BaN4SiW in I-4
functional: DFT-PBE
cell volume per atom: 18.3 Å³ per atom

HHoO2 in Pmn21
functional: r2SCAN+rVV10
cell volume per atom: 11.2 Å³ per atom

MoO7P2 in C2
functional: DFT-r2SCAN
cell volume per atom: 12.0 Å³ per atom
experiment: MoO7P2 (Pa-3): volume 12.53 Å³/atom (diffraction)

Ag4O4S in F-43m
functional: r2SCAN+D4
cell volume per atom: 17.6 Å³ per atom

B6CoV2 in P6/mmm, NSP calculation
functional: DFT-r2SCAN
cell volume per atom: 7.7 Å³ per atom

K3BiBr3Cl3 in Pc
functional: r2SCAN+rVV10
cell volume per atom: 33.0 Å³ per atom

Lu3S4 in Pm-3m
functional: DFT-PBE
cell volume per atom: 22.0 Å³ per atom

Br5IV2 in Cm
functional: r2SCAN+U
cell volume per atom: 30.9 Å³ per atom

Cl6CrCuRb2 in Fm-3m
functional: r2SCAN+U
cell volume per atom: 23.6 Å³ per atom

I5Ta in P-1
functional: r2SCAN+rVV10
cell volume per atom: 38.9 Å³ per atom

Be4N7Ti4 in P-3m1
functional: DFT-r2SCAN
cell volume per atom: 8.4 Å³ per atom

MgMn5Te8 in P-3m1
functional: DFT-HSE06
cell volume per atom: 27.9 Å³ per atom